GaAlB2N4 (Cm), (010) surface, 4.2 Å film; PBE; ionization potential (IP) 5.39 eV
TiGeO4 (I4_1/a, #88), (001) facet, 7.7 Å thin film; HSE06; ionization potential (IP) 8.77 eV
alpha-GeTe (R3m, #160), (11-20) facet, 4.2 Å thin film; HSEsol; ionization potential (IP) 4.70 eV
Ga3Te2Se, 2D sheet; HSE06; ionization potential (IP) 5.55 eV
Cs3BrI2 (Cmmm), (100) surface, 6.3 Å film; PW91; ionization potential (IP) 4.85 eV
ScAlN2 (P4/mmm), (110) surface, 4.3 Å film; HSEsol; ionization potential (IP) 4.20 eV
ordered In0.5Ga0.5P0.5As0.5 (P3m1, #156), (11-20) facet, 4.1 Å thin film; PBE+D3; ionization potential (IP) 5.55 eV
ordered Ga0.5Al0.5Sb (R3m, #160), (11-20) facet, 4.3 Å thin film; LDA; ionization potential (IP) 5.16 eV
zinc-blende ZnSe, (110) facet, 6.1 Å thin film; PBEsol+D3(BJ); ionization potential (IP) 5.76 eV [expt.: ionisation energy = 6.82 eV ((110) face)]
MgZnF4 (Cmmm), (100) surface, 12.9 Å film; HSE06@PBE; ionization potential (IP) 10.88 eV
anhydrite (CaSO4) (Cmcm), (100) surface, 7.0 Å film; r2SCAN; ionization potential (IP) 7.82 eV
CdCl2, neutral point defect V_Cd in a sheet, calculated in a cell of 36 atoms; HSEsol; ionization potential (IP) 8.84 eV
VAsO5 (P-1, #2), 2D sheet, 1 layer thick; LDA+U; ionization potential (IP) 8.81 eV
MgV2O6 (C2/m, #12), (110) facet, 6.4 Å thin film; PBE+U; ionization potential (IP) 7.25 eV
InAlCTe (R3m, #160), (11-20) facet, 3.9 Å thin film; HSE06@PBE; ionization potential (IP) 5.51 eV
Hf6Te5SeS6, sheet; HSEsol; ionization potential (IP) 5.70 eV
ordered In0.5Al0.5P0.5As0.5 (R3m, #160), (11-20) facet, 6.1 Å thin film; HSE06@PBE; ionization potential (IP) 5.63 eV
ordered In0.8Al0.2As0.4Sb0.6 (R3m, #160), (11-20) facet, 4.5 Å thin film; r2SCAN; ionization potential (IP) 5.21 eV
β-Si3N4 (P6_3/m, #176), (0001) facet, 5.8 Å thin film; PBEsol; ionization potential (IP) 6.23 eV
ordered K2Se0.5Te0.5 (R-3m, #166), (11-20) facet, 8.3 Å thin film; PBEsol; ionization potential (IP) 3.80 eV
Mg3ICl5 (P31m, #157), 2D sheet, 2-layer; optB88-vdW (remark: doubtful); ionization potential (IP) 7.58 eV
anatase-type SnO2, (110) facet, 7.1 Å thin film; PBEsol; ionization potential (IP) 6.78 eV [expt.: SnO2 (P42/mnm): ionisation energy = 7.9 eV (valence band maximum relative to vacuum)]
ordered Hg0.25Zn0.75S (Cm, #8), (010) facet, 9.6 Å thin film; PBEsol+D3(BJ); ionization potential (IP) 5.97 eV
Janus PtSSe, 2D sheet, 1 layer thick; LDA (remark: doubtful); ionization potential (IP) 6.53 eV
InGa5Se4S2 (Cm, #8), 2D sheet, 1 layer thick; HSE06@PBE (remark: doubtful); ionization potential (IP) 6.40 eV
ordered Zr0.5Ti0.5O2 (Pmma, #51), (100) facet, 7.8 Å thin film; RPBE; ionization potential (IP) 6.51 eV
Cs2GeF6 (Fm-3m, #225), (110) facet, 13.0 Å thin film; MS2; ionization potential (IP) 8.22 eV
PVC2, 2D sheet; HSEsol; ionization potential (IP) 6.88 eV
t-ZrO2, (100) facet, 9.1 Å thin film; r²SCAN+rVV10; ionization potential (IP) 5.32 eV
Li3As (Fm-3m, #225), (110) facet, 19.5 Å thin film; HSE03; ionization potential (IP) 4.25 eV
B4 MgSe, (11-20) facet, 6.3 Å thin film; PBEsol+D3; ionization potential (IP) 6.05 eV
2H-CuInO2, (11-20) facet, 6.6 Å thin film; PBE; ionization potential (IP) 4.48 eV